First-principles data

Calculations on Zn3SeTe2 in C222 (+1.5% biaxial strain in the (001) plane) with HSE yield a unit-cell parameter a of 4.330 Å, a lattice parameter b of 7.300 Å, a c-axis lattice parameter of 9.390 Å, a mass density of 5.933 g/cc, an average nearest-neighbor distance of 2.623 Å and a shortest Zn–neighbor distance in the first coordination shell of 2.568 Å.
With r²SCAN, we obtain for Ge5Si4C in Imm2 (+3% biaxial strain in the (001) plane) a unit-cell parameter a of 3.871 Å, a lattice parameter b of 3.916 Å, a c-axis lattice parameter of 26.26 Å, a mass density of 4.067 g/cc, an average nearest-neighbor distance of 2.319 Å and a shortest Ge–neighbor distance in the first coordination shell of 2.233 Å.
Calculations on Y4Rh3Pt in P4/mmm (+2% biaxial strain in the (110) plane) with r²SCAN yield a unit-cell parameter a of 4.846 Å, a c-axis lattice parameter of 7.043 Å, a mass density of 8.635 g/cc, an average nearest-neighbor distance of 2.992 Å, a shortest Y–neighbor distance in the first coordination shell of 2.988 Å and a d_max from Y to its first coordination shell of 3.003 Å.
Calculations on SrLiP in No. 194 with GGA-PBEsol yield a unit-cell parameter a of 4.345 Å, a c-axis lattice parameter of 7.915 Å, a mass density of 3.222 g/cc and an average nearest-neighbor distance of 2.737 Å.
With r²SCAN, we obtain for In₃GaAs₂Sb₂ in No. 25 (under biaxial strain of -1.5% in the (001) plane) a unit-cell parameter a of 4.328 Å, a lattice parameter b of 4.349 Å, a c-axis lattice parameter of 12.67 Å, a mass density of 5.626 g/cc, an average nearest-neighbor distance of 2.655 Å and a shortest As–neighbor distance in the first coordination shell of 2.538 Å.
Calculations on FeGaAl in No. 107 with HSE yield a unit-cell parameter a of 3.001 Å, a c-axis lattice parameter of 8.304 Å, a mass density of 6.775 g/cc, an average nearest-neighbor distance of 2.474 Å, a shortest Ga–neighbor distance in the first coordination shell of 2.499 Å and a d_max from Ga to its first coordination shell of 3.001 Å.
With GGA-PBEsol, we obtain for Na₂SnBr₄ in No. 65 a unit-cell parameter a of 8.384 Å, a lattice parameter b of 12.02 Å, a c-axis lattice parameter of 4.237 Å, a mass density of 3.767 g/cc and an average nearest-neighbor distance of 2.968 Å.
Calculations on MgMnSe2 in P-4m2 (at 1.5 GPa) with GGA-PBEsol yield a unit-cell parameter a of 4.132 Å, a c-axis lattice parameter of 5.763 Å, a mass density of 4.002 g/cc, an average nearest-neighbor distance of 2.506 Å, a shortest Mg–neighbor distance in the first coordination shell of 2.546 Å and a d_max from Mg to its first coordination shell of 2.546 Å.
Calculations on D8m W₅Si₃ with r²SCAN yield a unit-cell parameter a of 9.623 Å, a c-axis lattice parameter of 4.935 Å, a mass density of 14.58 g/cc, an average nearest-neighbor distance of 2.511 Å, a shortest W–neighbor distance in the first coordination shell of 2.467 Å and a d_max from W to its first coordination shell of 3.213 Å. In experiments on W5Si3 (I4/mcm), a = 9.56 Å (tetragonal) and the density is 14.56 g/cm³ (W5Si3-type, D8m, X-ray).
With GGA-PBEsol, we obtain for MnO in No. 166 (under biaxial strain of -2.4% in the (0001) plane) a unit-cell parameter a of 3.071 Å, a c-axis lattice parameter of 7.491 Å, a mass density of 5.775 g/cc, an average nearest-neighbor distance of 2.169 Å, a shortest O–neighbor distance in the first coordination shell of 2.169 Å and a d_max from O to its first coordination shell of 2.169 Å. In the lab, unstrained MnO (NaCl type, rhombohedrally distorted, R-3m) shows a = 4.45 Å. In the lab, unstrained MnO (manganosite, Fm-3m) shows a density of 5.44 g/cm³.
With r²SCAN, we obtain for Heusler NbCo2Al in Fm-3m a unit-cell parameter a of 5.930 Å, a mass density of 7.572 g/cc and an average nearest-neighbor distance of 2.568 Å. Measurements on NbCo2Al (Fm-3m) find a = 5.94 Å.
With r²SCAN+rVV10, we obtain for C₁₀H₁₄O₄Pt in No. 2 (pressure: 1.5 GPa) a unit-cell parameter a of 5.428 Å, a lattice parameter b of 6.568 Å, a c-axis lattice parameter of 7.729 Å, a mass density of 2.722 g/cc, an average nearest-neighbor distance of 1.172 Å and a shortest C–neighbor distance in the first coordination shell of 1.081 Å. In the lab, C10H14O4Pt (P-1) shows a = 5.724, b = 7.075, c = 7.942 Å (single crystal, 200 K, single-crystal X-ray diffraction, on the paper's own axes).